Formula	Space group	Case	Method	Result	expt.
Cs₂Rb₂OBr₂	#139	-	vdW-DF3-opt1	electron effective mass m* 0.37 m_0	-
HfVO₄ (0 0 1) surface	#14	film thickness 9.7 Å	r2SCAN	surface energy γ 1.10 J/m^2	-
MnPtS₂O₈	#12	-	HSEsol	theoretical Eg 2.95 eV	-
PbMn₂Br₆	#12	nanosheet, 1-layer-thick film	r2SCAN+D3(BJ)	avg. NN distance rNN 2.726 angstrom; z_max − z_min of the atomic positions 3.327 angstrom; a-axis lattice constant 3.973 angstrom; unit-cell edge length b 21.30 angstrom	-
La₄CoNi₃O₁₀	#2	-	MACE-MPA-0 (machine-learned potential)	transverse acoustic velocity vT in polycrystalline form 2.259 km/s; Debye temperature derived from elastic moduli 318.8 K	-
Zr4AuAg	P4/mmm	-	PET-OMat-S (machine-learned potential)	volume 21.4 Å³/atom	-
NdCuSi	#194	-	PBEsol+U+D3(BJ)	volume 18.8 Å³/atom	volume 20.01 Å³/atom (diffraction)
Ba₃FeBi₂O₉	#164	neutral point defect Va_O (next to 1 Fe), 30 atoms per supercell	r2SCAN	DOS near EF (about ±0.4 eV) 0.064 states/eV per atom; DOS spin polarization near EF 21.05 %; net spin magnetisation per cell 8 μ_B; largest single-site spin moment (m_max) 3.737 μ_B	-
SrGeN₂ (0 0 1) surface	#14	film thickness 7.9 Å	SCAN+rVV10	IP 3.40 eV	-
Ir₃PtGa₄ (1 1 0) surface	#123	film thickness 4.1 Å	PBEsol	theoretical Eg 0.00 eV	-
SrMgAu₅ (1 0 0) surface	#119	film thickness 14.3 Å	r2SCAN	WF 4.40 eV	-
beta-LiPb	#221	neutral point defect Li_Pb, 32 atoms per supercell	vdW-DF	DOS near EF (about ±0.4 eV) 0.394 states/eV per atom	-